Calculated properties

Compound & Space group & Case & Method & Result & experimental value \\
\hline
Pt2Ru & No. 71 & - & optB86b-vdW & density of states within about 0.2 eV of the Fermi level 1.591 states/eV per atom; mean Fermi velocity 3.430 10⁵ m/s & - \\
AlCNZr & No. 160 & - & OFR2 & density of states within about 0.2 eV of the Fermi level 0.040 states/eV per atom & - \\
Ge2Si2TiZr & No. 5 & - & AM05 & density of states within about 0.2 eV of the Fermi level 0.357 states/eV per atom & - \\
CoPdSi & F-43m & on the lattice of IrPdSi & PBEsol & density of states within about 0.2 eV of the Fermi level 0.723 states/eV per atom; mean Fermi velocity 3.860 10⁵ m/s; spin polarisation near the Fermi level -23.00 %; largest spin moment on one atom 0.184 μB & - \\
Mo4Nb2W3 & No. 164 & - & HLE17 & density of states within about 0.2 eV of the Fermi level 0.565 states/eV per atom & - \\
Al3CuNiRh & No. 38 & - & HSEsol & density of states within about 0.2 eV of the Fermi level 0.256 states/eV per atom & - \\
Co2CuNi3 & No. 164 & - & WC & density of states within about 0.2 eV of the Fermi level 1.688 states/eV per atom; spin polarisation near the Fermi level -80.63 %; largest spin moment on one atom 1.786 μB & - \\
MnSb2 & I4/mcm & - & HISS & density of states within about 0.2 eV of the Fermi level 0.399 states/eV per atom; largest spin moment on one atom 4.483 μB & MnSb2 (Pnnm): ordered moment 2.7 μB (for Mn, 4 K, powder neutron diffraction) \\
Al3CuMoNb & No. 160 & - & r2SCAN & density of states within about 0.2 eV of the Fermi level 0.300 states/eV per atom & - \\
DySi6Y2 & No. 166 & - & PBEsol+SOC & density of states within about 0.2 eV of the Fermi level 0.983 states/eV per atom; largest spin moment on one atom 4.457 μB; largest orbital moment on one atom, in size 3.036 μB & - \\
CrNi2 & Immm & on the lattice of MoNi2 & PBEsol & density of states within about 0.2 eV of the Fermi level 1.062 states/eV per atom; mean Fermi velocity 2.504 10⁵ m/s & - \\
tungsten digermanide & No. 139 & uniaxial strain ∥ [110]: +1% & PBEsol & density of states within about 0.2 eV of the Fermi level 0.281 states/eV per atom; mean Fermi velocity 4.498 10⁵ m/s; energy relative to the unstrained cell 1.779 meV/atom; uniaxial stress, positive in tension 3.838 GPa & - \\